Comparing methods with experiment: volume

SmRh3B (Pm-3m)
- calculated, DFT (PBEsol): 14.6 Å³/atom
- calculated, PET-OMat-S (machine-learned potential): 15.12 Å³/atom
- calculated, DFT (r2SCAN): 14.86 Å³/atom
- experiment: 14.76 Å³/atom (diffraction)

NaAuCl4 (P21/c)
- calculated, PET-OMAD-S+D3(BJ) (machine-learned potential): 22.99 Å³/atom
- calculated, DFT (PBEsol): 25.32 Å³/atom
- experiment: 26.29 Å³/atom (diffraction)

TlNO3-III (Pnma)
- calculated, DFT (r2SCAN): 15.06 Å³/atom
- experiment: 15.61 Å³/atom (300 K, diffraction)

C4H14Br4N2Sn (P21/c)
- calculated, r²SCAN+rVV10: 12.49 Å³/atom
- experiment: 13.13 Å³/atom (298 K, diffraction)

Bi2PdO4 (P4/ncc)
- calculated, DFT (PBEsol): 15.46 Å³/atom
- calculated, DFT (r2SCAN): 15.91 Å³/atom
- calculated, hybrid DFT (HSE06): 16.08 Å³/atom
- experiment: 15.68 Å³/atom (diffraction)

HfIr3B4 (P63/m)
- calculated, DFT (PBE): 11.04 Å³/atom
- calculated, DFT (r2SCAN): 10.91 Å³/atom
- calculated, DFT (PBEsol): 10.75 Å³/atom
- experiment: 10.75 Å³/atom (diffraction)

Tl2CdGeTe4 (I-42m)
- calculated, hybrid DFT (HSE06): 32.92 Å³/atom
- calculated, DFT (r2SCAN): 32.91 Å³/atom
- calculated, DFT (PBEsol): 30.26 Å³/atom
- experiment: 31.08 Å³/atom (175 K, diffraction)

Na3VO2S2 (Pbca)
- calculated, DFT (r2SCAN): 18.83 Å³/atom
- experiment: 19.02 Å³/atom (diffraction)